## CuRh5 [P4/mmm], at 4 GPa
r2SCAN+rVV10 results
theoretical VBM–CBM gap: 0.00 eV

## PbCdSe2 [R3m], on the lattice of PbHgSe2
LDA results
remark: without LO-TO splitting
maximum zone-center phonon frequency (no LO-TO splitting): 184 cm⁻¹

## NaCl-type cadmium selenide
r²SCAN results
speed of sound (longitudinal, polycrystalline): 4.097 km/s
aggregate shear-wave velocity VS: 2.208 km/s
Debye temperature from elastic wave velocities: 257.9 K
lab value: CdSe (P63mc): longitudinal speed of sound 3.86 km/s (300 K), transverse speed of sound 1.622 km/s (polycrystal, 295 K, ultrasonic pulse-echo), Debye temperature 181 K

## BiF5Na2O [I4mm]
r²SCAN results
formation enthalpy: -2.15 eV per atom

## CaLa2Cu [P4/mmm]
mBEEF results
density of states within about 0.2 eV of the Fermi energy: 0.879 states/eV per atom

## zinc-blende GaBi [F-43m]
r²SCAN results
mean atomic volume: 32.1 Å³ per atom

## ordered Mg0.25Zn0.75Se0.75Te0.25 [P3m1]
HSE06 results
length of lattice vector a: 4.155 Å
unit-cell parameter c: 13.61 Å
crystallographic density Dx: 4.776 g/cm³
mean distance to the closest neighbouring atom: 2.510 Å
shortest Se–neighbor distance in the first coordination shell: 2.469 Å
maximum distance from Se to its first-shell neighbors: 2.590 Å

## AuCdLaSb2 [P3m1]
r2SCAN0 results
theoretical VBM–CBM gap: 1.17 eV

## TaP [I41md], +1.6% biaxial strain in the (001) plane
r²SCAN results
length of lattice vector a: 3.375 Å
unit-cell parameter c: 11.25 Å
crystallographic density Dx: 10.98 g/cm³
mean distance to the closest neighbouring atom: 2.532 Å
shortest P–neighbor distance in the first coordination shell: 2.532 Å
maximum distance from P to its first-shell neighbors: 2.560 Å
lab value: unstrained TaP (I41md): a = 3.318, c = 11.339 Å (295 K, powder X-ray diffraction), density 11.143 g/cm³ (X-ray)

## TaW2 [Fd-3m]
AM05 results
density of states within about 0.2 eV of the Fermi energy: 0.910 states/eV per atom

## geikielite (magnesium titanate) [R-3], -2.4% uniaxial strain along [1-100]
AM05 results
theoretical VBM–CBM gap: 3.54 eV
lab value: unstrained MgTiO3 (R-3): band gap 3.7 eV (298 K)

## In5N6Sc [P3m1]
r²SCAN results
theoretical lowest direct bandgap: 0.581 eV